We ran AM05 on tetragonal WBa2O4 in #139 and found that its density of states within about 0.2 eV of the Fermi energy is 0.359 states/eV per atom.
As measured, GeO2 (P42/mnm) has an electronic permittivity of 4.1 (in the basal plane). As measured, GeO2 (phase not stated) has a refractive index of 1.708 (at 589 nm, 4-coordinate polymorph). When alpha-PbO2-type GeO2 in Pbcn is calculated with PBEsol, the frequency of the lowest Γ-point optical mode (negative values denote imaginary frequencies) is 189.2 1/cm, the ε_∞ (isotropic average) is 4.589 and the directionally averaged long-wavelength refractive index is 2.142.